Compound	Space group	System	Theory	Average volume per atom [Å³ per atom]	measured
cubic HfRh₄Zr	F-43m	-	r²SCAN	16	-
hexagonal Cu₂GaLa	P6₃/mmc	-	r²SCAN	20	-
trigonal Al₅As₃InP₃	P3m1	P = 6 GPa	HSE06	21	-
tetragonal Au₂P₂Sr	I4/mmm	-	PET-OMat-S (machine-learned potential)	21	-
C2ZnN2Se2	P21/c	-	r2SCAN+D3(BJ)	19	-
hexagonal Cu₅Hg	P-62m	-	PET-MAD-S 1.6 (machine-learned potential)	13	-
B3Al3As2Sb4	P3m1	-	PET-OMAD-S (machine-learned potential)	21	-
tetragonal C₂CaCoNi	I-4m2	-	HSE06	11	-
21R-CSi	-	-	PET-MAD-S 1.6 (machine-learned potential)	10	CSi (P3m1): volume 10.34 Å³/atom (diffraction)
YCoF6	R-3	-	PBEsol	15	-
TiRuRhAl	F-43m	+1.2% biaxial strain in the (110) plane	HSE06	14	-
rhombohedral Cu₂In₂SbSn	R3m	-	MACE-MPA-0 (machine-learned potential)	23	-